{"formula": "chromium(III) oxychloride", "case": "atomically thin sheet, +0.8% biaxial strain in its plane", "xc": "PET-OMat-S (machine-learned potential)", "energy relative to the unstrained structure [meV/atom]": 1.406, "mean normal membrane stress (tension positive) [N/m]": 1.296}
{"formula": "ordered Ge0.8Sn0.2", "sg": "I-4m2", "xc": "PET-OMat-S (machine-learned potential)", "volume [Å³/atom]": 26.4}
{"formula": "Ti2CN", "sg": "C2/m", "xc": "DFT (PBEsol)", "density of states within about 0.4 eV of the Fermi energy [states/eV per atom]": 0.309, "configurational energy (Cm ordering taken as zero) [meV/atom]": 2.872}
{"formula": "TiSnPbSrO6", "sg": "I-4", "case": "-1.5% biaxial strain in the (100) plane", "xc": "DFT (PBE)", "remark": "doubtful", "hole effective mass mh* harmonically averaged over directions [m_e]": 1.319}
{"formula": "boron phosphide", "sg": "Fm-3m", "experimental value": "BP (F-43m): volume = 11.77 Å³/atom (diffraction)", "xc": "PET-OMat-S (machine-learned potential)", "volume [Å³/atom]": 9.7}
{"formula": "simple cubic Ge", "sg": "Pm-3m", "experimental value": "Ge (Fd-3m): Young's modulus = 130.3 GPa (298 K, quasi-isotropic); Ge (diamond cubic, Fd-3m): shear modulus = 52 GPa (300 K, square root of c44(c11-c12)/2 from single-crystal constants)", "xc": "DFT-LDA", "density of states within about 0.2 eV of the Fermi energy [states/eV per atom]": 0.453, "average vF [10⁵ m/s]": 14.54, "G_Hill [GPa]": 25.52, "VRH-averaged elastic modulus E [GPa]": 69.07, "elastic stiffness constant C11 [GPa]": 170.2, "elastic stiffness constant C12 [GPa]": 32.42}
{"formula": "beta-MoSi2", "sg": "P6222", "case": "+2.4% biaxial strain in the (0001) plane", "xc": "DFT (PBEsol)", "strain along the (0001) plane normal [%]": -1.344}
{"formula": "CoNiGeSi", "sg": "Pm", "case": "-2.4% uniaxial strain along [100]", "xc": "DFT (PBE)", "computed energy band gap [eV]": 0.00}
{"formula": "InPd2Sr2", "sg": "C2/c", "case": "+4.5% biaxial strain in the (100) plane", "xc": "DFT (r2SCAN)", "computed energy band gap [eV]": 0.00}
{"formula": "Zn7S4Se3", "sg": "R3m", "xc": "DFT (PBEsol)", "electron effective mass m* [m_e]": 0.13}
{"formula": "ordered InP0.5As0.5", "sg": "P3m1", "case": "-1.5% uniaxial strain along [0001]", "xc": "DFT-LDA", "energy relative to the unstrained structure [meV/atom]": 1.936, "axial stress under uniaxial loading (tensile positive) [GPa]": -1.613}
{"formula": "ordered In0.75Al0.25As", "sg": "R3m", "case": "+1.5% biaxial strain in the (0001) plane", "xc": "DFT (PBE)", "strain along the (0001) plane normal [%]": -0.788}
{"formula": "ordered In0.25Ga0.75Se", "sg": "P3m1", "xc": "PBE+D3", "remark": "doubtful: it includes the strain energy of another functional's geometry", "formation energy per atom [eV atom⁻¹]": -0.58}
{"formula": "WNbS2Se2", "case": "atomically thin sheet, -0.75% biaxial strain in its plane", "xc": "DFT-LDA", "density of states within about 0.2 eV of the Fermi energy [states/eV per atom]": 0.659}
{"formula": "PbGeP2", "sg": "R3m", "xc": "optB86b-vdW", "volume [Å³/atom]": 27.9}
{"formula": "hcp rubidium", "sg": "P63/mmc", "xc": "MACE-MPA-0 (machine-learned potential)", "lowest optical phonon frequency at Γ (imaginary shown as negative) [cm⁻¹]": 13.16}
{"formula": "ordered Zr0.25Hf0.75Si", "sg": "Pm", "xc": "DFT (PBE)", "volume [Å³/atom]": 17.3}
{"formula": "cubic LaCoO3", "sg": "Pm-3m", "xc": "DFT (PBE)", "density of states within about 0.2 eV of the Fermi energy [states/eV per atom]": 0.846, "spin polarisation in the vicinity of the Fermi level [%]": -79.59}
{"formula": "SrHg2", "sg": "P6/mmm", "experimental value": "a = 4.929, c = 3.869 Å (diffraction)", "xc": "DFT (r2SCAN)", "calculated density [g/cm^3]": 9.366, "average nearest-neighbor distance ⟨dNN⟩ [Å]": 3.104, "lattice parameter along the a axis [Å]": 5.021, "unit-cell parameter c [Å]": 3.969, "Hg-site bond length averaged over the 3 nearest neighbours [Å]": 2.899}
{"formula": "ordered Ge1.5Si1.5N4", "sg": "Pm", "case": "+2% biaxial strain in the (010) plane, other dimensions held", "xc": "PBE+D3", "electron effective mass m* [m_e]": 0.39}
{"formula": "GeSSe", "case": "atomically thin sheet", "xc": "HSEsol", "remark": "doubtful: the step to a band edge, which was taken from another method's bands, may not hold here", "E_vac − E_CBM [eV]": 5.72}
{"formula": "IrTaS4", "sg": "Pmn21", "case": "+0.8% biaxial strain in the (001) plane", "xc": "DFT (PBE)", "computed minimum direct energy gap [eV]": 0.354}
{"formula": "Pb8AuPd", "sg": "C222", "xc": "PET-OMAD-S (machine-learned potential)", "formation energy per atom [eV atom⁻¹]": -0.07}
{"formula": "AgScBr4", "sg": "P2/m", "xc": "PBE+D3(BJ)", "bulk modulus B0 [GPa]": 17}
{"formula": "AgNaH2O2", "sg": "Pm", "xc": "DFT (PBEsol)", "lattice parameter along the a axis [Å]": 3.348, "cell parameter along the b axis [Å]": 3.421, "unit-cell parameter c [Å]": 5.648, "calculated density [g/cm^3]": 4.362, "average nearest-neighbor distance ⟨dNN⟩ [Å]": 1.443, "lattice angle β of the conventional cell [degrees]": 104.0}
{"formula": "AlScYN3", "sg": "Imm2", "xc": "DFT (PBEsol)", "volume [Å³/atom]": 11.4}
{"formula": "MnP-type PtGe", "sg": "Pnma", "case": "+1.6% biaxial strain in the (001) plane", "xc": "DFT (r2SCAN)", "density of states within about 0.2 eV of the Fermi energy [states/eV per atom]": 0.228, "energy relative to the unstrained structure [meV/atom]": 5.609, "mean biaxial stress (tension positive) [GPa]": 3.592}
{"formula": "KBaSnNbO6", "sg": "F-43m", "xc": "DFT-LDA", "remark": "doubtful: it includes the strain energy of another functional's geometry", "formation energy per atom [eV atom⁻¹]": -2.74}
{"formula": "ordered TaSi0.5Ge0.5", "sg": "Pmm2", "case": "+1% uniaxial strain along [010]", "xc": "PET-OMAD-S (machine-learned potential)", "volume [Å³/atom]": 16.0}
{"formula": "Ni5Pd4Fe2Mn", "sg": "P4mm", "xc": "PET-OMat-S (machine-learned potential)", "G_Hill [GPa]": 79.90, "VRH-averaged elastic modulus E [GPa]": 197.2, "elastic stiffness constant C11 [GPa]": 197.8, "elastic stiffness constant C12 [GPa]": 80.45, "elastic stiffness constant C13 [GPa]": 94.36, "elastic stiffness constant C33 [GPa]": 177.2}
{"formula": "Nb5C2N3", "sg": "R-3m", "xc": "DFT (PBE)", "elastic stiffness constant C44 [GPa]": 172.8}
{"formula": "SnZrSe4", "sg": "P2/m", "case": "+1.5% biaxial strain in the (100) plane", "xc": "PBE+D3(BJ)", "longest Se–neighbour distance in the first coordination sphere [Å]": 2.816, "strain along the (100) plane normal [%]": -1.398}